Calculations on Ir (Cmcm) with PET-OMAD-S (machine-learned potential) yield a V/N of 14.0 Å^3/atom. Measurements on Ir (Fm-3m) find a volume of 14.15 Å³/atom (diffraction).

With GGA-PBE, we obtain for the ZnSe (110) surface (7.9 Å film) (remark: doubtful: it includes the strain energy of another functional's geometry) a γ_surf of 0.28 J m-2. Experiment gives it a surface energy of 0.6 J/m² ((110) face, fracture energy, fracture experiments).

Calculations on tetragonal Ni2CoFe2 (I4/mmm, No. 139) with GGA-PBEsol yield an enthalpy of formation of 0.00 eV atom⁻¹.

With LDA, we obtain for a neutral vacancy on the cadmium sublattice in spinel Ga2CdO4 (28-atom cell) a computed largest gap near E_F of 1.586 eV and a computed energy separation between the highest filled and lowest empty states of 0.000 eV. As measured, undoped Ga2CdO4 (Fd-3m) has a band gap of 3.5 eV (powder, diffuse reflectance).

With PBE+D3(BJ), we obtain for an atomically thin sheet of monoclinic Ge5SiP6 (Cm, No. 8) (1 layer) a valence band maximum below the vacuum level of 5.65 eV.

With PW91, we obtain for NaBiSeTe (R3m) (remark: doubtful) a reciprocal of the direction-averaged inverse hole effective mass of 0.755 m₀.

With LDA, we obtain for a neutral In vacancy (site 2 of 2) in In2Ga2As3Sb (R3m) (32-atom cell) a DOS near E_F (about ±0.4 eV) of 0.277 states/eV per atom.

Calculations on monoclinic AlSc3YN5 (Cm, No. 8) with GGA-PBEsol yield a mixing energy relative to YSc4N5 and YAl4N5 in the C2/m structure of 51.03 meV atom⁻¹.

With GGA-PBEsol, we obtain for cadmium replacing aluminum in tetragonal AlIn5P6 (P-4m2, No. 115) (1 in 4) a computed largest gap near E_F of 0.794 eV and a computed energy separation between the highest filled and lowest empty states of 0.000 eV.

Calculations on As substituting for Si (site 2 of 2) in Ge5Si (P3m1) (1 in 6) with MS2 (remark: doubtful) yield a net spin magnetic moment per cell of 0.003 Bohr magnetons and a maximum spin magnetic moment on a single atom of 0.000 Bohr magnetons.

With PET-MAD-S 1.6 (machine-learned potential), we obtain for the trigonal AlGaInP3 (11-20) surface (P3m1, No. 156) (7.9 Å film) a γ_surf of 0.80 J m-2.

With GGA-PBE, we obtain for the rhombohedral AgHF2 (10-10) surface (R-3m, No. 166) (5.6 Å film) a valence band maximum below the vacuum level of 6.45 eV.

With HSE06@PBE, we obtain for a film with its surfaces parallel to the (001) planes of ZrO2 (about 8 Å thick, with Sn for the outermost Zr) a CBM depth below vacuum of 4.14 eV.

With GGA-PBEsol, we obtain for orthorhombic HfC (Immm, No. 71) a computed band-gap energy of 0.00 eV.

Calculations on a sheet of 3R-MoSSe (R3m) (1 layer) with LDA (remark: doubtful) yield a CBM depth below vacuum of 4.01 eV.

Calculations on Sn substituting for Ga in Ag2InGaTe4 (I-4) (1 in 4) with LDA (remark: doubtful) yield a ΔE_sub of 0.86 eV.